Computed values

With r2SCAN meta-GGA, we obtain for CsRbS (P63/mmc) a computed minimum direct band gap of 3.000 eV.

With DFT-LDA, we obtain for trithorium tetranitride (R-3m) a computed minimum direct band gap of 1.777 eV.

With DD-RSH-CAM, we obtain for Na2TeF6 (P-31m) a computed minimum direct band gap of 8.161 eV.

Calculations on NaMgAs (R-3m) with HSE06 hybrid DFT yield a computed minimum direct band gap of 1.810 eV.

With MS0, we obtain for gamma-tellurium(IV) oxide ([100] axis strained uniaxially by -2.4%) a computed minimum direct band gap of 3.442 eV. Experimentally, unstrained TeO2 (alpha-TeO2 (paratellurite), P41212) has a smallest direct gap of 3.79 eV (powder, diffuse reflectance spectroscopy).

Calculations on aluminum orthoniobate (I-4m2) (initially I-4m2) with RS-DDH yield a computed minimum direct band gap of 3.770 eV.

Calculations on InGaN2 (I-42d) ((001) biaxial strain, ε = +1%) with r²SCAN0 yield a computed minimum direct band gap of 2.281 eV. Experimentally, In0.5Ga0.5N (alloy, wurtzite, P63mc) has a band gap of 1.75 eV (film, 295 K, optical absorption).

Calculations on galena (lead monosulfide) with DFT-LDA (remark: doubtful: the gap is so narrow that the bands may be crossed or inverted) yield a computed minimum direct band gap of 0.052 eV. Experimentally, it has a smallest direct gap of 0.41 eV (rocksalt, 300 K).

Calculations on MgAg2TiSe4 (I-4) (applied [110]–[001] shear of +2.25%) with TASK yield a computed minimum direct band gap of 1.970 eV.

With HSE06+D3(BJ), we obtain for magnesium dibromide (P6_3mc) (at the lattice parameters of MgCl2) a computed minimum direct band gap of 6.168 eV. In the lab, unstrained MgBr2 (P-3m1) shows a band gap of 8.2 eV.

Calculations on Pb2MgSSe2 (Imm2) (+1.5% [100] uniaxial strain, lateral dimensions fixed) with M11 yield a computed minimum direct band gap of 5.967 eV.

With optB86b-vdW, we obtain for molybdenum dinitride (P6_3/mmc) ([1-100] axis strained uniaxially by +2.4%) a computed minimum direct band gap of 1.197 eV.

With HSE06 hybrid DFT, we obtain for ZnMoN2 (P6_3/mmc) ((0001) biaxial strain, ε = +0.5%) a computed minimum direct band gap of 2.361 eV.

With RS-DDH, we obtain for BeCd3S2Se2 (R3m) (-0.5% biaxial strain in the (10-10) plane) a computed minimum direct band gap of 2.017 eV.

Calculations on NaLiK2S2 (C2) with HSE06 hybrid DFT yield a computed minimum direct band gap of 3.326 eV and a harmonic mean of the directional hole effective masses of 1.025 mₑ.

With sX-LDA, we obtain for dibismuth tritelluride (R3m) a computed minimum direct band gap of 0.514 eV. In experiments on Bi2Te3 (R-3m), the smallest direct gap is 0.18 eV.